Simulation summary

HSEsol predicts that K3O4F [I4/mmm] has a calculated bandgap energy of 0.00 eV.
HSE12 gives Sr2CaSnTe2Se2 [P2/m] (+1.2% [001]/[010] shear strain) a calculated bandgap energy of 2.49 eV.
SCAN predicts that CoCN2 [P63/mmc] has a calculated bandgap energy of 0.00 eV.
PBE0 predicts that monoclinic Cu2SiS3 [Cc] (+3.6% uniaxial strain along [001], other dimensions held) has a calculated bandgap energy of 2.89 eV. When unstrained Cu2SiS3 (Cc) is measured, the band gap is 2.56 eV (powder).
HSE06 predicts that Ru3Mo3N4 [P4mm] has a calculated bandgap energy of 0.00 eV.
r2SCAN+D3(BJ) gives HgBr2 [Cmc21] a calculated bandgap energy of 2.71 eV. In the lab, it shows a band gap of 3.5 eV.
rev-vdW-DF2 predicts that WRu3 [Cmmm] (on the lattice of WMo3) has a calculated bandgap energy of 0.00 eV.
TASK gives As2SSe2 [R-3m] (+3% biaxial strain in the (0001) plane, other dimensions held) a calculated bandgap energy of 0.79 eV. In experiments on unstrained As2SSe2 (amorphous), the optical gap is 1.62 eV (298 K, glass; edge at 15% transmission, 0.178 cm thick (absorption about 8 cm-1), optical transmission).
evGW@r2SCAN gives Cs2SiAsP [Ima2] a calculated bandgap energy of 2.63 eV.
r2SCAN+rVV10+SOC gives SrLaAu2P2 [P-3m1] (uniaxially strained by -3.6% along [11-20]) a calculated bandgap energy of 0.00 eV.
BLYP predicts that tetragonal YNbO4 [I41/a] (biaxially strained by +0.8% in the (001) plane) has a calculated bandgap energy of 3.84 eV. Measurements on unstrained YNbO4 (C2/c) find a band gap of 4.1 eV (powder, absorption edge and luminescence excitation).
DD-r2SCANH predicts that Ga3B4P7 [I-4m2] has a calculated bandgap energy of 1.13 eV.
vdW-DF3-opt2 predicts that CsKPb2O3 [C2] has a calculated bandgap energy of 1.71 eV.
HSE06 predicts that EuOH [R-3m] has a calculated bandgap energy of 2.46 eV.
HSE06 predicts that Al4GeO8 [C2/m] has a calculated bandgap energy of 5.95 eV.
HSE06+D3(BJ) predicts that SbS2 [C2/m] (biaxially strained by -0.5% in the (001) plane) has a calculated bandgap energy of 1.04 eV.